First-principles data

alpha-cobalt(II) sulfate, pressurized to 4.5 GPa / PET-OMat-S (machine-learned potential) / lowest optical-branch frequency at the BZ center (negative for an imaginary mode): 142.3 cm^-1
Na₂HgGeO₄ [Pmm2, orthorhombic] / PBEsol / lowest optical-branch frequency at the BZ center (negative for an imaginary mode): -292.6 cm^-1
stumpflite (PtSb), under biaxial strain of -1% in the (11-20) plane / PBE / lowest optical-branch frequency at the BZ center (negative for an imaginary mode): 45.50 cm^-1
CdZnS₂ [P3m1, trigonal], +1% axial strain in the [0001] direction / PBEsol / lowest optical-branch frequency at the BZ center (negative for an imaginary mode): 50.40 cm^-1
MoSi2-type Au₂Al [I4/mmm, tetragonal], pressurized to 8 GPa / SevenNet-0 (machine-learned potential) / lowest optical-branch frequency at the BZ center (negative for an imaginary mode): 61.42 cm^-1
HfZrSn₂S₈ [P3m1, trigonal] / PBE+D3(BJ) / lowest optical-branch frequency at the BZ center (negative for an imaginary mode): 15.86 cm^-1
ZrAg [P4/nmm, tetragonal], at the lattice parameters of TiAg / MACE-MPA-0 (machine-learned potential) / lowest optical-branch frequency at the BZ center (negative for an imaginary mode): 114.0 cm^-1
NbTa₂C₂Si [P-3m1, trigonal] / MACE-MPA-0 (machine-learned potential) / lowest optical-branch frequency at the BZ center (negative for an imaginary mode): 52.09 cm^-1
SrCaRu₂O₆ [I-42m, tetragonal] / SevenNet-l3i5 (machine-learned potential) / lowest optical-branch frequency at the BZ center (negative for an imaginary mode): -121.4 cm^-1
NaCd₄P₃ [R-3m, rhombohedral] / PET-OMat-S (machine-learned potential) / lowest optical-branch frequency at the BZ center (negative for an imaginary mode): 14.38 cm^-1
Bi2Se2Te, sheet, -2% biaxial strain in its plane / LDA / lowest optical-branch frequency at the BZ center (negative for an imaginary mode): 44.29 cm^-1
ZnSnCSe [I2₁2₁2₁, orthorhombic] / PET-OMAD-S (machine-learned potential) / lowest optical-branch frequency at the BZ center (negative for an imaginary mode): 92.65 cm^-1
SnHgS₂ [P4/mmm, tetragonal] / vdW-DF-C09 / lowest optical-branch frequency at the BZ center (negative for an imaginary mode): 42.35 cm^-1
CaAl₂Si₂ [P-3m1, trigonal], under biaxial strain of +3% in the (0001) plane, other dimensions fixed / PBE / lowest optical-branch frequency at the BZ center (negative for an imaginary mode): 101.9 cm^-1
Li₂SnN₂ [P-3m1, trigonal], [0001], [1-100] shear strain component = +1.12% / r2SCAN+rVV10 / lowest optical-branch frequency at the BZ center (negative for an imaginary mode): 262.4 cm^-1
wurtzite boron arsenide [P6₃mc, hexagonal] / PBEsol / lowest optical-branch frequency at the BZ center (negative for an imaginary mode): 130.3 cm^-1 / mean high-frequency relative permittivity: 9.718
Cu₆S₂HCl [C2, monoclinic] / PET-OMat-S (machine-learned potential) / lowest optical-branch frequency at the BZ center (negative for an imaginary mode): 40.60 cm^-1
AlB₂P₂Sb [P3m1, trigonal], pressurized to 2.5 GPa / PET-OMat-S+D3(BJ) (machine-learned potential) / lowest optical-branch frequency at the BZ center (negative for an imaginary mode): 90.51 cm^-1
CrMoN₂ [P4/mmm, tetragonal] / PBEsol / lowest optical-branch frequency at the BZ center (negative for an imaginary mode): -236.5 cm^-1
Al4P3As [R3m], +4.5% shear strain between [1-100] and [0001] / PBE / lowest optical-branch frequency at the BZ center (negative for an imaginary mode): 67.49 cm^-1 / mean high-frequency relative permittivity: 8.497 / orientationally averaged refractive index in the long-wavelength limit: 2.915
alpha-PbO2-type germania / PBEsol / lowest optical-branch frequency at the BZ center (negative for an imaginary mode): 188.2 cm^-1 / mean high-frequency relative permittivity: 4.527 / orientationally averaged refractive index in the long-wavelength limit: 2.128 [measured: GeO2 (P42/mnm): electronic permittivity 4.1 (in the basal plane); GeO2 (amorphous): refractive index 1.6 (glass)]
Ga₆P₄SbAs [Pm, monoclinic] / GFN1-xTB (tight binding) / lowest optical-branch frequency at the BZ center (negative for an imaginary mode): 35.19 cm^-1
indium nitride, pressurized to 3 GPa / PBEsol / lowest optical-branch frequency at the BZ center (negative for an imaginary mode): 82.14 cm^-1
AlB2-type niobium diboride / PET-OMAD-S (machine-learned potential) / lowest optical-branch frequency at the BZ center (negative for an imaginary mode): 402.5 cm^-1